Task: estimate the PET-OMat-S (machine-learned potential) result for the (001) face of NiS in #225 (11.6 Å film).
Answer: E_surf 0.29 J/m²

Q: What does PBE give for CaPbGe in #216?
A: The density of states N(E) averaged over approximately EF ± 0.4 eV is 0.579 states/eV per atom.

Q: What does HSE06@PBE give for the (110) face of CaMgGe in #216 (9.6 Å film)?
A: The ionization potential (IP) is 3.80 eV.

Q: What does LDA give for GeSi2N4 in Pm?
A: The average distance from Ge to its 4 nearest neighbors is 1.812 Å.

Q: What does rVV10 give for a sheet of orthorhombic PdS2 in Pbca (1 layer)?
A: The conduction band minimum below the vacuum level is 4.54 eV.

Q: What does PET-OMat-S (machine-learned potential) give for a neutral Nb-on-vanadium antisite (Nb_V) in VNbC₂ in #187 (36-atom cell, from the pure elements)?
A: The ΔEf is 0.19 eV.

Q: What does PBEsol give for Mn2CoNi in P4/mmm?
A: The lattice parameter a is 2.856 Å, the unit-cell parameter c is 5.652 Å, the ρ is 8.195 g cm⁻³, the mean nearest-neighbour distance is 2.458 Å and the shortest interatomic contact is 2.451 Å.

Task: estimate the r2SCAN result for the (110) face of zinc-blende GaBi in #216 (6.7 Å film).
Answer: E_surf 0.42 J/m²

Q: What does PBE give for Ga₂Al₂SbAs₃ in #42?
A: The formation enthalpy is -0.33 eV/atom.

Q: What does r2SCAN+rVV10 give for HfPtSe₄ in #164?
A: The formation enthalpy is -1.00 eV/atom.

Q: What does HSE06 give for the (101) face of bct C in #139 (4.3 Å film, hydrogen-capped)?
A: The ionization potential (IP) is 4.31 eV.

Q: What does PW91 give for the (101) face of Hf₂N₂O in #139 (3.7 Å film) (remark: doubtful: it includes the strain energy of another functional's geometry)?
A: The E_surf is 0.97 J/m².

Task: estimate the PET-OMAD-S (machine-learned potential) result for Ga replacing Si (GaSi) (site 1 of 3) in HfZrCu₂Si₄ in #99 (1 in 16).
Answer: substitution energy E_sub 0.49 eV

Task: estimate the PBEsol result for the (110) face of CrFe₂Al in #225 (5.9 Å film) (remark: doubtful).
Answer: E_surf 2.72 J/m²

Q: What does PBE give for TaNbAsP in Imm2?
A: The density of states N(E) averaged over approximately EF ± 0.4 eV is 0.226 states/eV per atom.

Q: What does r2SCAN give for Mn replacing Li (MnLi) in LiSiNO in #29 (1 in 8)?
A: The computed E_LUMO − E_HOMO is 1.339 eV.

Task: estimate the PBEsol result for the (101) surface of BaIr2P2 in I4/mmm (3.8 Å film).
Answer: E_vac − EF 4.56 eV

Task: estimate the PBE result for a neutral C-on-Si antisite (CSi) (site 2 of 3) in moissanite-6H (SiC) (48-atom cell, C-rich) (remark: doubtful: it includes the strain energy of another functional's geometry).
Answer: ΔEf 2.96 eV

Q: What does vdW-DF give for BaPbTiSnO6 in Imm2?
A: The formation enthalpy is -2.43 eV/atom.

Task: estimate the SevenNet-0+D3(BJ) (machine-learned potential) result for an atomically thin sheet of AuAlSe₂ in #31 (2 layers).
Answer: energy of cleavage 0.51 J/m²

Task: estimate the PBE+D3(BJ) result for an atomically thin sheet of ordered InTe₀.₅Se₀.₅ (remark: doubtful).
Answer: conduction band minimum below the vacuum level 3.94 eV

Q: What does HSE06@PBE give for SnGeSSe₃ in #8?
A: The computed band gap Eg is 0.71 eV.

Q: What does GLLB-SC give for an atomically thin sheet of α-MoO₃ in #62 (2 layers)?
A: The hole effective mass mh* harmonically averaged over directions is 1.368 m_e.

Q: What does PET-OMat-S (machine-learned potential) give for CrS2 in I-42d (remark: doubtful: it relaxed to a cell whose proportions differ from the given one's by over 8%)?
A: The volume is 24.0 Å³/atom.

Q: What does optB88-vdW give for an atomically thin sheet of NbSe₂ in #194 (4 layers)?
A: The E_vac − EF is 5.81 eV.
Experimentally, NbSe2 (P63/mmc) has a work function of 5.9 eV.

Q: What does PBE give for a neutral B interstitial in cristobalite-type BPO4 in I-4 (30-atom cell)?
A: The displacement d_max of the most displaced host atom is 1.508 Å.

Task: estimate the PBE result for the (010) face of C54 TiSi₂ (6.1 Å film).
Answer: density of states N(E) averaged over approximately EF ± 0.2 eV 0.603 states/eV per atom

Q: What does PBEsol give for RuNiGe₂ in #123 (remark: without LO-TO splitting)?
A: The ω_max(Γ) is 258 cm^-1.

Q: What does HSE06@PBE give for the (110) surface of zinc-blende AlAs in F-43m (18.1 Å film)?
A: The computed band gap Eg is 1.56 eV.
Experiment gives bulk AlAs (F-43m) a band gap of 2.17 eV (298 K).

Q: What does optB88-vdW give for the (100) face of AgCu₂Al₃ in #5 (4.5 Å film) (remark: doubtful: it includes the strain energy of another functional's geometry)?
A: The E_surf is 0.78 J/m².

Task: estimate the PBEsol result for Zr2IrAuSn2 in R3m.
Answer: volume 21.5 Å³/atom

Task: estimate the PBE result for FeB₄ in #58 (remark: doubtful).
Answer: density of states N(E) averaged over approximately EF ± 0.4 eV 0.323 states/eV per atom